[OFR2] SrAuGa₃ (I4mm): mean atomic volume = 20.5 Å³/atom
[HSE06] BaMg₂AgGa (I4mm): computed band gap = 0.00 eV
[HSE06] RuAl₇ (Pmmm): electronic density of states near the Fermi level (within about 0.2 eV) = 0.340 states/eV per atom
[PET-OMat-S (machine-learned potential)] Sn2GeSi5 (P3m1): elastic modulus C44 = 36.23 GPa, Voigt-Reuss-Hill Poisson ratio ν_VRH = 0.237, H_V (empirical estimate) = 6.144 GPa, polycrystalline longitudinal elastic wave velocity v_l = 5.551 km/s, polycrystalline transverse sound velocity = 3.260 km/s, Debye characteristic temperature from elastic data = 370.8 K
[mBEEF] LaTa₂Ge₂ (I4/mmm): formation energy per atom = -0.53 eV/atom
[mBEEF] ordered Mg₀.₆Zn₀.₄Te (I-4m2), uniaxial [001] strain of +1.5%: stress along the uniaxial loading direction (positive for tension) = 0.542 GPa
[PBEsol] ordered ZnSe₀.₇₅Te₀.₂₅ (Cm) (remark: doubtful): total (electronic + ionic) dielectric constant = 10.5
[PBEsol] ordered In₀.₇₅Ga₀.₂₅Se₀.₂₅S₀.₇₅ (Pm), -2% equibiaxial strain in (001) (remark: doubtful: it relaxed to a cell whose proportions differ from the given one's by over 8%): lowest optical phonon frequency at Γ (imaginary shown as negative) = 43.20 1/cm
[LDA] AlN (F-43m), at 8 GPa: mean atomic volume = 9.9 Å³/atom [experimental value: AlN (P63mc) at ambient pressure: volume 10.43 Å³/atom (diffraction)]
[PBEsol] CoNi₂ (I4/mmm): incompressibility = 236 GPa
[AFQMC] KSeAsS (Cc): cohesive energy = 3.089 eV/atom
[PET-MAD-S 1.6 (machine-learned potential)] V₂Cu₃Ir₃ (P-6m2): incompressibility = 227 GPa